{"compound": "yttrium(III) telluride", "space_group": "Fddd", "method": "DFT-HSE06", "theoretical energy gap [eV]": 1.29}
{"compound": "TlHg₃O₂F₃", "space_group": "Cm", "method": "r2SCAN+rVV10", "total magnetic moment per atom [μB/atom]": 0.00}
{"compound": "Mn₅F₁₂", "space_group": "P312", "method": "r2SCAN+U", "crystallographic density D_x [g cm⁻³]": 3.87, "energy relative to competing phases [meV per atom]": 45}
{"compound": "CsRbTl2F6", "space_group": "R3", "method": "DFT-r2SCAN", "ΔE_f [eV/atom]": -2.43}
{"compound": "LuTiGe", "space_group": "I4/mmm", "method": "DFT-r2SCAN", "total magnetic moment per atom [μB/atom]": 0.57}
{"compound": "Ba8Mn13Pd3O40", "space_group": "P2/m", "method": "r2SCAN+U", "remark": "the magnetic order is undecided", "total magnetic moment per atom [μB/atom]": 0.33}
{"compound": "Na₂BaMg(PO₄)₂", "space_group": "P3̄", "method": "DFT-r2SCAN", "average volume per atom [Å^3/atom]": 12.1, "expt.": "volume = 12.17 Å³/atom (diffraction)"}
{"compound": "NiTa₂S₅", "space_group": "Cmcm", "method": "DFT-HSE06", "theoretical energy gap [eV]": 0.43, "expt.": "optical gap = 0.27 eV (for direct transitions, at an unstated temperature, by infrared spectroscopy, on a single crystal)"}
{"compound": "K2PtP4", "space_group": "C2/m", "method": "DFT-r2SCAN", "theoretical energy gap [eV]": 0.00}
{"compound": "KNaO", "space_group": "P4̄3m", "method": "DFT-r2SCAN", "crystallographic density D_x [g cm⁻³]": 2.46, "energy relative to competing phases [meV per atom]": 58, "atomization energy per atom [eV/atom]": 2.79}
{"compound": "Th2Au2InAl", "space_group": "P-4m2", "method": "DFT-r2SCAN", "crystallographic density D_x [g cm⁻³]": 10.42, "atomization energy per atom [eV/atom]": 4.79}
{"compound": "MgThN₂", "space_group": "P3m1", "method": "HSE06+D3", "average volume per atom [Å^3/atom]": 15.6}
{"compound": "Ba₂LaF₇", "space_group": "P6₃/mmc", "method": "DFT-r2SCAN", "average volume per atom [Å^3/atom]": 17.2}
{"compound": "Rb₂PtAs₂", "space_group": "Cmcm", "method": "r2SCAN+rVV10", "ΔE_f [eV/atom]": -0.41}
{"compound": "LuCu₅S₄", "space_group": "C2/c", "method": "DFT-PBE", "average volume per atom [Å^3/atom]": 16.9}
{"compound": "Sc₃AlO₆", "space_group": "R3̄", "method": "r2SCANh", "theoretical smallest direct gap [eV]": 6.02, "crystallographic density D_x [g cm⁻³]": 3.92, "energy relative to competing phases [meV per atom]": 0}
{"compound": "FeB2", "space_group": "Pnma", "system": "no spin", "method": "DFT-r2SCAN", "crystallographic density D_x [g cm⁻³]": 6.12, "atomization energy per atom [eV/atom]": 5.59, "D(E_F) [per eV per atom]": 0.343}
{"compound": "Ba₂TiSnO₆", "space_group": "Fm3̄m", "method": "HSEsol", "total magnetic moment per atom [μB/atom]": 0.00}
{"compound": "Li2MgPt3O8", "space_group": "R-3m", "method": "DFT-r2SCAN", "crystallographic density D_x [g cm⁻³]": 7.92, "energy relative to competing phases [meV per atom]": -30, "atomization energy per atom [eV/atom]": 4.57}
{"compound": "Sm₂CoCrO₆", "space_group": "P2₁/c", "system": "transition: Curie", "method": "r2SCAN linear response, Monte Carlo", "Curie temperature from linear response [K]": 176}
{"compound": "TlCuSe", "space_group": "P4/nmm", "method": "vdW-DF3-opt2", "average volume per atom [Å^3/atom]": 22.6}
{"compound": "RbCdAs", "space_group": "P6̄m2", "method": "r2SCAN+rVV10", "total magnetic moment per atom [μB/atom]": 0.00}
{"compound": "KNa₂P", "space_group": "Fm3̄m", "method": "DFT-HSE06", "theoretical energy gap [eV]": 1.77}
{"compound": "LiPbO(OH)", "space_group": "Pc", "method": "r2SCAN+rVV10", "ΔE_f [eV/atom]": -1.38}
{"compound": "SrEu₂HgSe₄", "space_group": "Cmmm", "method": "r2SCAN+rVV10", "ΔE_f [eV/atom]": -1.75}
{"compound": "Ni₂V₄O₁₃", "space_group": "P1̄", "method": "r2SCAN+U", "crystallographic density D_x [g cm⁻³]": 3.37}
{"compound": "Rb₂NaLaAs₂", "space_group": "Ibam", "method": "DFT-r2SCAN", "average volume per atom [Å^3/atom]": 36.4}
{"compound": "KMnAs", "space_group": "P4/nmm", "method": "a test of r2SCAN+rVV10's magnetic order (no splitting calculated)", "average altermagnetic spin splitting (HSE06) [eV]": 0.000}
{"compound": "CrV₄N₅", "space_group": "P6̄m2", "method": "DFT-PBE", "crystallographic density D_x [g cm⁻³]": 6.37, "energy relative to competing phases [meV per atom]": 15, "atomization energy per atom [eV/atom]": 6.23, "D(E_F) [per eV per atom]": 0.26}
{"compound": "TaWC2", "space_group": "P63/mmc", "method": "DFT-r2SCAN", "crystallographic density D_x [g cm⁻³]": 15.11, "atomization energy per atom [eV/atom]": 8.03, "D(E_F) [per eV per atom]": 0.445}
{"compound": "RuS₂Br₆", "space_group": "C2/c", "method": "r2SCAN+rVV10", "ΔE_f [eV/atom]": -0.21}
{"compound": "Ti₈Pt₃B₆", "space_group": "Cmmm", "method": "DFT-r2SCAN", "average volume per atom [Å^3/atom]": 12.0}